Computed values

We ran the study of adsorption in BEEF-vdW (on RPBE's structures) on the RhIrCu2 (001) surface [P4mm] (slab: large) and found that its BEEF-vdW ensemble spread of the O* binding energy is 0.26 eV, its Bayesian error estimate for the CO adsorption energy (BEEF-vdW) is 0.14 eV and its BEEF-vdW ensemble uncertainty in the adsorption energy difference between O and CO is 0.18 eV.

When Hf2ZrN4 [I-42d] is calculated with DFT-r2SCAN, the mass per unit volume is 10.98 g/cm³, the energy above the convex hull of competing phases is 83 meV atom⁻¹ and the cohesive energy is 7.14 eV per atom.

When Co8Si15As [F-43m] (ISPIN = 1) is calculated with DFT-r2SCAN, the mass per unit volume is 5.30 g/cm³, the cohesive energy is 4.98 eV per atom and the density of states at the Fermi level is 0.314 per eV per atom.

We ran DFT-r2SCAN on hexagonal tungsten carbide [P-6m2] and found that its mass per unit volume is 15.61 g/cm³, its energy above the convex hull of competing phases is -172 meV atom⁻¹, its cohesive energy is 7.97 eV per atom and its density of states at the Fermi level is 0.14 per eV per atom. Measurements on it find a density of 15.6 g/cm³ (ceramic, hot-pressed) and a cohesive energy of 8.31 eV per atom (hexagonal, atomization energy from thermochemical data at 298 K).

We ran DFT-HSE06 on aluminum tantalate [I41md] and found that its atomic volume is 10 Å3/atom. Experiment gives AlTaO4 (C2/m) a volume of 11.73 Å³/atom (diffraction).

When the (100) surface of rock-salt HfN [Fm-3m] is calculated with DFT-r2SCAN (remark: on (100), O next to Hf, H to Hf and N), the ΔE‡_diss(H2O*, r²SCAN) is 0.41 eV and the H2O dissociation TS energy (r2SCAN) is -0.43 eV.

We ran DFT-PBEsol on the (110) surface of Li4RhH4 [I4/m] and found that its surface energy σ is 0.6 J/m².

When CuAu8In7Se16 [P2] is calculated with DFT-r2SCAN, the net spin moment is 0.0 μ_B/atom.

When the Ti7WN8 (100) surface [Fm-3m] is calculated with RPBE, the O adsorption energy (RPBE) is -1.00 eV.

When Y9AcN10 [P4/nmm] is calculated with DFT-r2SCAN, the formation energy from the elements is -1.9 eV per atom.

We ran DFT-r2SCAN on BaTh5P6 [P-3m1] (face: (0 0 1)) and found that its surface energy of the most stable (001) termination is 0.86 J/m² and its work function Φ of the (001) surface (lowest-energy termination) is 3.00 eV.

When Yb4Mg2Sb2S3 [P-3m1] is calculated with DFT-HSE06, the theoretical E_g^dir is 1.37 eV.

We ran r²SCAN+rVV10 on In9S8 [R3m] and found that its formation energy from the elements is -0.6 eV per atom.

When BaPdPt2 [P63/mmc] (pH: 7) is calculated with a Pourbaix diagram (r²SCAN, with tabulated energies of ions and oxides), the Pourbaix decomposition energy at pH 7 and 1.23 V is 1.96 eV per atom, the fraction of atoms, not counting oxygen and hydrogen, that pass into solution or the gas phase at pH 7 and a potential of 1.23 V is 25 % and the volume of oxygen-bearing solid decomposition products relative to the original volume at 1.23 V and pH 7 is 1.1.

When BaLa5AlSnO2 [P4/mmm] is calculated with r²SCAN+rVV10, the atomic volume is 26 Å3/atom.

When Ba6Nd2YMo3O18 [C2/m] is calculated with r²SCAN+U, the atomic volume is 15 Å3/atom.

We ran r²SCAN+U on CuCo7As16O48 [C2/m] (remark: the magnetic order is undecided) and found that its net spin moment is 0.0 μ_B/atom.

We ran DFT-r2SCAN on interstitial He in Y3IrC [Pnma] (remark: in a cell of 20 atoms) and found that its He binding energy (one added atom) is -1.45 eV and its effective volume of one added helium atom is 4.2 Å^3.

When H_i in MgZnSiO4 [Imma] is calculated with DFT-r2SCAN (remark: in a cell of 28 atoms), the effective volume of one added hydrogen atom is 11.3 Å^3.

We ran DFT-r2SCAN on Va_O⁰ in La2IrO6 [P21/c] and found that its net magnetic moment of the vacancy supercell relative to the pristine supercell is 2.01 μB.

When MgNiAl6V8O32 [P1] is calculated with r²SCAN+rVV10, the formation energy from the elements is -2.6 eV per atom.

When NbS2I2 [C2/m] is calculated with DFT-r2SCAN, the modulus of rigidity (G) is 9 GPa and the E is 22 GPa.

We ran DFT-r2SCAN on BaGdB3C3F [Cmce] (remark: the magnetic order is undecided) and found that its maximum local magnetic moment is 6.95 μB, its magnetization is 0.00 T, its magnitude of the spin polarization at the Fermi level is 0.00 % and its E(lowest non-FM order) − E(FM) is -11 meV per magnetic atom.

When CaSn3O7 [P-1] is calculated with HSEsol, the theoretical electronic band gap is 3.0 eV.